Calculated properties

| Compound | Space group | System | observed | Method | ΔHf [eV atom⁻¹] |
|---|---|---|---|---|---|
| AuCd | P4/m | nonmagnetic calculation | AuCd (phase not stated): formation enthalpy -9.28 kcal/mol (298.15 K) | r²SCAN | -0.21 |
| Be(H2PO2)2 | P41212 | - | - | r2SCAN+rVV10 | -1.47 |
| BaBe2Si2O7 | C2 | - | - | r²SCAN | -3.15 |
| Li3AgGe | R-3m | - | - | r2SCAN+rVV10 | -0.28 |
| ZrNbTe | P4/nmm | - | - | r2SCAN+rVV10 | -0.59 |
| MoOs2Zn | Fm-3m | no spin | - | GGA-PBE | 0.16 |
| Zr5Sn3Ge | P6_3/mcm | - | - | GGA-PBE | -0.71 |
| LiLaSi | I4_1md | - | - | r²SCAN | -0.50 |
| scheelite-type CaMoO4 | I41/a | - | formation enthalpy -2.6705 eV/atom (tetragonal, 298 K) | GGA-PBEsol | -2.59 |
| Tl2YAgTe3 | P2_1/m | - | - | r2SCAN+rVV10 | -0.80 |
| LiHgAlCl4 | I-4 | - | - | HSEsol | -1.45 |
| 2H-tungsten disulphide | P6_3/mmc | - | formation enthalpy -259.4 kJ/mol (thermochemical tables) | rev-vdW-DF2 | -0.89 |
| GdBi2O4Cl | P4/mmm | - | - | r2SCAN+rVV10 | -2.26 |
| Mn3Fe3GeP2 | P-62m | - | - | GGA-PBE | -0.37 |
| LiTlCoS2 | Cccm | - | - | r²SCAN | -0.76 |
| Na2BaNiO4 | I-42m | - | - | r2SCAN+U | -1.61 |
| thallic sulfide | Cmc2_1 | - | - | r2SCAN+rVV10 | -0.25 |
| Rb2MnPdF6 | Fm-3m | - | - | r2SCAN+U | -2.57 |
| NaFeO3 | R-3 | - | - | GGA-PBE | -1.35 |
| Lu2BiO4Cl | Cmcm | - | - | GGA-PBE | -2.58 |
| LiTl | Pm-3m | - | formation enthalpy -53.6 kJ/mol (B2) | r²SCAN | -0.25 |
| NaAlS2 | I-42d | - | - | r2SCAN+rVV10 | -1.43 |
| rock-salt potassium fluoride | - | - | formation enthalpy -134.5 kcal/mol (from solid metal and gaseous halogen) | r2SCAN0 | -2.96 |
| YAlSi | Cmcm | - | - | GGA-PBE | -0.64 |
| La5Ru2Sn | I4/mcm | - | - | GGA-PBE | -0.43 |
| NbMnNi2Sb2 | P-4m2 | - | - | r2SCAN+rVV10 | -0.32 |
| Mg2RuAg | Fm-3m | - | - | r²SCAN | -0.01 |
| Sm2Zn7As7 | R3m | - | - | r²SCAN | -0.59 |
| witherite (barium carbonate) | - | - | formation enthalpy -1219 kJ/mol (witherite, 298 K) | HSE | -2.37 |
| Rb2AgNiF6 | Fm-3m | - | - | r²SCAN | -2.36 |
| RbAg2NbS4 | C2 | - | - | r2SCAN+rVV10 | -0.81 |
| Ir5Cd2ZnB2 | P4/mbm | - | - | GGA-PBE | -0.12 |